Calculated properties

Compound & Space group & System & Method & Remark & Magnetization M [μB/atom] & experiment \\
\hline
Ag$_{2}$NiO$_{2}$ & R$\bar{3}$m, #166 & - & LAK & - & 0.18 & - \\
CsMnPtF$_{5}$ & Imma, #74 & - & r²SCAN & - & 0.00 & - \\
Ba$_{3}$MgVO$_{6}$ & C2/c, #15 & - & PBE+U & - & 0.00 & - \\
Cr3Hf2ZrN6 & Amm2 & - & r²SCAN & - & 0.70 & - \\
Fe$_{5}$PO$_{8}$ & C2, #5 & - & PBE+U & - & 0.00 & - \\
Co4Ni3Cu & Pmmm & at 4 GPa & AM05 & - & 1.03 & - \\
RuIrCo2 & C2/m & +1.6% uniaxial strain along [010] & GGA-PBE & doubtful & 0.66 & - \\
Eu2SrPBi & P4/mmm & on the lattice of Ba2SrPBi & WC & - & 2.79 & - \\
MgCrBO$_{4}$ & Ccc2, #37 & - & r²SCAN & - & 0.00 & - \\
Co$_{3}$Ni$_{3}$Cu$_{2}$ & Pmm2, #25 & -1% (100) biaxial strain & GGA-PBEsol & - & 0.80 & - \\
rutile VO2 & P42/mnm & +0.75% biaxial strain in the (110) plane & GGA-PBEsol & - & 0.33 & - \\
CrGaS2Br2 & Pmm2 & - & rev-vdW-DF2 & - & 0.50 & - \\
Bi$_{2}$MnFeO$_{6}$ & P4/mmm, #123 & at 16 GPa & PW91 & - & 0.63 & - \\
TiFeO$_{3}$ & R3c, #161 & ε_[0001] = +2.4%, uniaxial & rVV10+U & - & 0.00 & - \\
SrMgMn2O5 & Pmmm & - & GGA-PBEsol & not the ground state & 0.75 & - \\
La$_{4}$Mn$_{3}$FeSi$_{4}$ & I$\bar{4}$2m, #121 & - & GGA-PBE & - & 0.41 & - \\
ScBiMn$_{2}$O$_{6}$ & R3, #146 & - & GGA-PBE & - & 0.80 & - \\
HfNb$_{2}$TiO$_{8}$ & Cmm2, #35 & - & GGA-PBEsol & - & 0.13 & - \\
Cr$_{2}$F$_{5}$ & C2/c, #15 & - & HSEsol & - & 1.00 & - \\
BaCrSiO$_{5}$ & C2/c, #15 & - & r²SCAN & - & 0.25 & - \\
LaMnSi$_{2}$ & Cmcm, #63 & biaxially strained by +3.6% in the (100) plane, cell otherwise fixed & RPBE & - & 0.49 & LaMnSi2 (Cmcm): net moment = 0.45 μB/atom (extrapolated to infinite field, at 4.2 K, by magnetic measurements, on a polycrystal) \\
Fe2Ni3 & P-3m1 & -1.5% biaxial strain in the (0001) plane & GGA-PBE & - & 1.39 & unstrained Fe0.4Ni0.6 (alloy, Fm-3m): saturation moment per atom = 1.5 μB (magnetisation) \\
Mn$_{2}$SeTe & P4/mmm, #123 & - & GGA-PBE & not the ground state & 2.30 & - \\
InFeO$_{3}$ & R$\bar{3}$c, #167 & - & r²SCAN & - & 0.91 & - \\